Calculated properties

In experiments on unstrained CdTe (F-43m), the density is 5.86 g/cm³ (300 K). In experiments on unstrained CdTe (zinc blende, F-43m), a = 6.482 Å. zinc-blende CdTe (biaxial ε∥ = +2.25%, (111) plane) was studied in DFT (PBEsol), where its a-axis lattice constant equals 6.529 Å, its crystal density equals 5.734 g/cm³, its ⟨dNN⟩ equals 2.809 Å, its shortest center-to-vertex distance in the Te coordination polyhedron equals 2.809 Å, its longest Te bond length in the first coordination shell equals 2.834 Å and its ε⊥ (normal to the (111) plane) equals -1.804 %.
ScAlN₂ in No. 115 (biaxial ε∥ = +1%, (001) plane) was studied in DFT (PBEsol), where its a-axis lattice constant equals 3.285 Å, its cell parameter along the c axis equals 4.583 Å, its crystal density equals 3.356 g/cm³, its ⟨dNN⟩ equals 1.972 Å, its shortest center-to-vertex distance in the Al coordination polyhedron equals 1.939 Å and its longest Al bond length in the first coordination shell equals 1.939 Å.
Experimentally, YAg (Pm-3m) has a = 3.619 Å (diffraction). YAg in No. 221 was studied in DFT (PBEsol), where its a-axis lattice constant equals 3.585 Å, its crystal density equals 7.094 g/cm³ and its ⟨dNN⟩ equals 3.104 Å.
As measured, KMgF3 (Pm-3m) has a = 3.98 Å (perovskite) and a density of 3.15 g/cm³ (perovskite, single crystal, 293 K, bulk density). Within DFT (PBEsol), parascandolaite (KMgF₃) is found to have an a-axis lattice constant of 3.984 Å, a crystal density of 3.160 g/cm³, a ⟨dNN⟩ of 2.157 Å and a mean interatomic distance between potassium and its 12 nearest neighbouring atoms of 2.817 Å.